DFT results

At the r²SCAN level, BaP4Pd2 [I4/mmm, #139] shows a resistivity from phonons at 300 K (in the basal plane) of 40.01 μΩ cm, a resistivity from phonons at 300 K (along c) of 82.56 μΩ cm, an electron-phonon coupling constant λ of 0.380 and an electrons' mean free path at 300 K of 6.950 nm.
According to PBEsol+SOC, rutile molybdenum(IV) oxide has a net magnetic moment of 0.64 μB per atom.
According to N12, Ba2Ge3Sn [Pmm2] has a density of states within about 0.2 eV of the Fermi level of 0.461 states/eV per atom.
According to LDA, Co2Pb3Sn [Fmm2, #42] (remark: doubtful: the cell and its end members may not have kept one structure) has an energy of mixing from CoSn2 and CoPb2 in the I4/mcm structure of 10.25 meV/atom.
According to PBEsol, Co2Ge2Sr [I4/mmm, #139] has a resistivity from phonons at 300 K (in the basal plane) of 21.85 μΩ cm, a resistivity from phonons at 300 K (along c) of 11.87 μΩ cm, an electron-phonon coupling constant λ of 0.181 and an electrons' mean free path at 300 K of 12.17 nm.
At the SG4 level, α-quartz germanium oxide (+3% biaxial strain in the (0001) plane, other dimensions held) (remark: without LO-TO splitting) shows a highest zone-center phonon frequency of 914 cm⁻¹. Measurements on unstrained GeO2 (P3121) find a highest zone-centre phonon of 960 cm⁻¹ (Raman).
According to PET-OMAD-S (machine-learned potential), NbMo2Rh [Ama2] has a lowest optical phonon at the zone centre (negative if imaginary) of 91.78 cm⁻¹.
According to HSE06, Ge2PdRuSr [I-4m2, #119] has a bulk modulus of 89 GPa.